First-principles data

[SCAN] Ba2SbNbO6 [P4/mmm] (remark: doubtful): electronic DOS in a window of about ±0.2 eV centered on the Fermi energy = 0.156 states/eV per atom
[LDA] ReMoS₄, ultrathin sheet: electronic DOS in a window of about ±0.2 eV centered on the Fermi energy = 0.495 states/eV per atom
[PBE+D3(BJ)] 3R-NbSe₂: electronic DOS in a window of about ±0.2 eV centered on the Fermi energy = 0.870 states/eV per atom, ⟨vF⟩ = 2.613 10⁵ m/s, directionally averaged bare plasma frequency = 3.063 eV, free-carrier plasma energy in the ab plane = 3.445 eV, free-carrier plasma energy in the c direction = 2.102 eV, ρ0λ averaged over transport directions = 15.91 10⁻¹⁶ Ω m²; vs experiment: NbSe2 (P63/mmc): plasma energy 1.21 eV (along c, from the integrated optical conductivity, on a single crystal), plasma energy 2.71 eV (in the basal plane, from the integrated optical conductivity, on a single crystal)
[LDA] CuAuLi [Imma, No. 74]: electronic DOS in a window of about ±0.2 eV centered on the Fermi energy = 0.297 states/eV per atom
[MS2] WTe₂, ultrathin sheet, +2% uniaxial strain in its plane, at right angles to a shortest lattice vector: electronic DOS in a window of about ±0.2 eV centered on the Fermi energy = 0.184 states/eV per atom
[r²SCAN] MoAg [Pm-3m]: electronic DOS in a window of about ±0.2 eV centered on the Fermi energy = 1.277 states/eV per atom
[r²SCAN] HfBaGe₂Cl [Cc, No. 9], +2.4% uniaxial strain along [100]: electronic DOS in a window of about ±0.2 eV centered on the Fermi energy = 0.319 states/eV per atom, strain energy = 2.351 meV atom⁻¹, axial stress under uniaxial loading (tensile positive) = 1.304 GPa
[GGA-PBEsol] Al₂NiRu [P4/mmm, No. 123], -1.5% uniaxial strain along [100], other dimensions held: electronic DOS in a window of about ±0.2 eV centered on the Fermi energy = 0.346 states/eV per atom, ⟨vF⟩ = 5.353 10⁵ m/s, strain energy = 2.625 meV atom⁻¹, axial stress under uniaxial loading (tensile positive) = -4.713 GPa